Computed values

crystal, space group, case, method, remark, magnetic moment [μB per atom], experimental value
Co2Ta, Fd-3m, -, DFT (r2SCAN), -, 1.01, -
Na2Mn5O10, P-1, -, PBE+U, -, 1.00, -
NiZn2O3, P-3m1, -, hybrid DFT (HSE06), -, 0.00, -
Na2CrFeF6, C2/m, -2% biaxial strain in the (001) plane, DFT (r2SCAN), -, 0.77, -
TiWV2O8, Pm, -, DFT (PBE), -, 0.27, -
RuPbO3, Pm-3m, -, DFT (PBE), -, 0.30, -
CaNi2O4, Cmcm, -, DFT (PBE), -, 0.26, -
HfVO4, P-4m2, -, r²SCAN0, -, 0.17, -
Cu3SmBa2O7, Pmmm, (001)-plane biaxial strain: -2%, DFT (PBEsol), -, 0.35, -
SbVAs2Cl2, P-6m2, cell parameters taken from SbVAs2Br2, PBE+D3(BJ), -, 0.14, -
Ni, Fm-3m, -, DFT (LDA), -, 0.58, "saturation moment per atom = 0.616 μB (fcc, ground state, T = 0)"
α-Co, P63/mmc, -, DFT (LDA), -, 1.44, saturation moment per atom = 1.73 μB (bulk value)
NiFe2Mn, P3m1, -, WC, doubtful, 0.54, -
InVCSn, P3m1, -, DFT (PBEsol), -, 0.14, -
Co3CrGe2O8, Imma, -, PBE+U, -, 0.86, -
K3VF8, Cmcm, -, DFT (r2SCAN), -, 0.00, -
Sb2RuCoO6, P4mm, -, LDA+U, -, 0.34, -
BiNiAsO5, P-1, -, PBE+U, -, 0.00, -
VKOTe, Pmm2, -, DFT (r2SCAN), -, 0.61, -
NiCoFeMn, Cmmm, at p = 1.5 GPa, DFT (LDA), doubtful, 0.49, "NiCoFeMn (fcc, Fm-3m) at ambient pressure: saturation moment per atom = 0.19 μB (as-cast, not at 0 K)"
isoferroplatinum (FePt3), -, -, RPBE, not the ground state, 1.10, "Fe0.25Pt0.75 (alloy, Fm-3m): saturation moment per atom = 0.94 μB (4.2 K, magnetization)"
Sn16Co7Zr6, Fm-3m, -, DFT (PBE), -, 0.13, -
SnNi4Li3O8, P-1, -, DFT (r2SCAN), -, 0.06, -
NiRu5Ta2Ti2, P4mm, uniaxial [100] strain of -3.6%, DFT (LDA), doubtful: the smearing may have much effect on the result, 0.00, -